DFT results

When a neutral Ag vacancy in La2NiAg (space group P21/m) (32-atom cell, from the pure elements) is calculated with DFT-PBEsol, the E_form is 0.8 eV.
We ran DFT-HSE06 on a neutral vacant Cs site (Va(Cs)) in tetragonal cesium lithium magnesium sulfide CsLiMgS2 (space group I-4m2) (25-atom cell, μ_i = μ_i(pure element)) (remark: doubtful: it includes the strain energy of another functional's geometry) and found that its E_form is 4.1 eV.
When Pd replacing Ga (Pd(Ga)) in 3R-GaAgO2 (1/7 substitution) is calculated with DFT-HSE06 (remark: doubtful), the calculated widest band gap in the vicinity of the Fermi level is 1.173 eV. When undoped GaAgO2 (α, delafossite, R-3m) is measured, the band gap is 2.38 eV.
We ran DFT-PBEsol on a (100) slab of tetragonal titanium molybdenum carbide Ti4MoC4 (space group I4/m) (13.5 Å thick film) and found that its density of states within about 0.2 eV of the Fermi energy is 0.509 states/eV per atom.
When a (110) slab of orthorhombic strontium lead fluoride SrPb2F6 (space group Immm) (10.1 Å thick film) is calculated with DFT-HSE06, the calculated bandgap is 5.7 eV.
When neutral Ir on the Al site (Ir(Al)) (4-fold site) in trigonal iridium aluminum silicide IrAl6Si2 (space group P31m) (27-atom cell, μ_i = μ_i(pure element)) is calculated with LAK (remark: doubtful: it includes the strain energy of another functional's geometry), the E_form is -0.7 eV.
We ran DFT (LDA) on a neutral vacant In site (Va(In)) in tetragonal yttrium indium aluminum nitride YInAl2N4 (space group I-4) (40-atom cell, μ_i = μ_i(pure element)) (remark: doubtful: it includes the strain energy of another functional's geometry) and found that its E_form is 6.0 eV.
When a neutral vacant P site (Va(P)) in tetragonal UPTe (space group I4/mmm) (calculated in a cell of 30 atoms) is calculated with DFT-HSE06, the density of states within about 0.4 eV of the Fermi energy is 0.247 states/eV per atom, the spin polarization near E_F is 23.91 %, the total magnetic moment per cell is 19.9 μB and the largest local magnetic moment (spin contribution) is 1.858 μB.
When monoclinic intermetallic BaIrCu (space group C2/m) is calculated with BEEF-vdW, the density of states within about 0.4 eV of the Fermi energy is 0.494 states/eV per atom.
We ran MACE-MPA-0 (machine-learned potential) on a (11-20) slab of rhombohedral Au2SbTe (space group R-3m) (8.1 Å thick film) and found that its surface energy σ is 0.4 J/m².
We ran DFT (LDA) on cubic intermetallic MgPd2Ga (space group Fm-3m) and found that its density of states within about 0.4 eV of the Fermi energy is 0.400 states/eV per atom.
We ran DFT-r2SCAN on I substituting for Br in Cs3RbBr4 (space group Im-3m) (1 in 16) and found that its unit-cell edge length a is 8.610 Å, its average distance from the dopant site to its 8 nearest neighbors is 3.804 Å and its ΔV_atom/V_atom is 1.498 %.
When In substituting for Mg in geikielite (MgTiO3) (space group R-3) (1 in 8) is calculated with r²SCAN+D3(BJ), the substitutional energy is 4.3 eV.
When monoclinic rubidium calcium zinc selenide Rb2CaZn2Se4 (space group C2/m) is calculated with DFT (LDA), the calculated bandgap is 1.7 eV.
When a (10-10) slab of hexagonal intermetallic MgScGa (space group P6_3/mmc) (12.3 Å thick film) is calculated with HSE12s (remark: doubtful), the density of states within about 0.2 eV of the Fermi energy is 0.712 states/eV per atom.
We ran PBEsol+DMFT on hexagonal strontium iron nitride Sr3FeN3 (space group P6_3/m) and found that its largest paramagnetic-state d-shell local moment at long times is 2.248 μB and its largest instantaneous d-shell moment m_inst is 2.615 μB.
When a neutral Co vacancy (15-fold site) in Co5Si3 (space group P63/mcm) (32-atom cell, Co-rich) is calculated with DFT-r2SCAN (remark: doubtful), the E_form is 0.5 eV.
We ran DFT-PBEsol on Pb substituting for Ag (next to 4 Ag, 5 Co and 3 Cu) in Co2Ag2Cu3 (space group Cm) (1 in 10) and found that its unit-cell edge length a is 8.597 Å, its unit-cell parameter b is 2.661 Å, its c is 7.908 Å, its average distance from the dopant site to its 12 nearest neighbors is 2.742 Å and its ΔV_atom/V_atom is 1.540 %.
When neutral Ti on the Ta site (Ti(Ta)) in tetragonal hafnium titanium tantalum nitride Hf2TiTaN (space group P4/mmm) (calculated in a cell of 30 atoms) is calculated with DFT-r2SCAN, the average outward breathing displacement of the defect's nearest neighbours is 0.005 Å and the maximum host-atom displacement is 0.011 Å.
When a (11-20) slab of hexagonal lanthanum rhodium germanide LaRhGe (space group P6_3/mmc) (4.2 Å thick film) is calculated with DFT-PBEsol, the density of states within about 0.2 eV of the Fermi energy is 0.806 states/eV per atom.
We ran HISS on trigonal MnKSbI6 (space group P312) and found that its magnetic moment per atom is 0.6 μ_B/atom.
We ran HISS on a neutral vacant Co site (Va(Co)) in monoclinic double perovskite WCoSr2O6 (calculated in a cell of 40 atoms) (remark: doubtful: the result may owe much to the strain of another method's geometry) and found that its total magnetic moment per cell is 7 μB and its largest local magnetic moment (spin contribution) is 3.026 μB.
When a (11-20) slab of trigonal zirconium niobium molybdenum nitride ZrNb2MoN4 (space group P3m1) (6.0 Å thick film) is calculated with DFT-HSE06, the calculated bandgap is 0.0 eV.
When a (11-20) slab of trigonal rubidium lithium palladium fluoride RbLiPdF6 (space group P312) (7.9 Å thick film) is calculated with DFT-r2SCAN, the surface energy σ is 0.9 J/m².
We ran DFT-r2SCAN on FeVO4 (space group Imma) and found that its unit-cell edge length a is 6.000 Å, its unit-cell parameter b is 6.121 Å and its c is 6.743 Å.
We ran PET-MAD-S 1.6 (machine-learned potential) on trigonal lead tin sulfide PbSn2S3 (space group P-3m1) and found that its volume per atom is 25 Å3/atom.
We ran DFT-PBEsol on Co2Al3 (space group I4/mmm) and found that its density of states within about 0.4 eV of the Fermi energy is 0.445 states/eV per atom, its spin polarization near E_F is 1.47 % and its largest local magnetic moment (spin contribution) is 0.571 μB.
When a (11-20) slab of trigonal lithium radium iron fluoride LiRaFeF6 (space group P312) (5.3 Å thick film) is calculated with DFT-PBEsol, the electron affinity is 4.9 eV.
When orthorhombic tungsten sulfide WS2 (space group Pmn2_1) is calculated with HSE06+D3(BJ), the volume per atom is 17 Å3/atom. In the lab, WS2 (R3m) shows a volume of 17.74 Å³/atom (diffraction).
We ran DFT-PBEsol on the (010) surface of NbP2 (space group C2/m) (6.5 Å film) and found that its surface energy σ is 2.0 J/m².
We ran DFT-HSE06 on P replacing O (P(O)) in tetragonal PdO (space group P4_2/mmc) (1/16 substitution) and found that its substitutional energy is 1.6 eV.
When a (11-20) slab of trigonal intermetallic Co2NiCu (space group P3m1) (3.7 Å thick film) is calculated with PBEsol+DMFT, the largest paramagnetic-state d-shell local moment at long times is 1.584 μB, the largest instantaneous d-shell moment m_inst is 1.858 μB and the quasi-particle mass in units of the bare band mass is 4.092.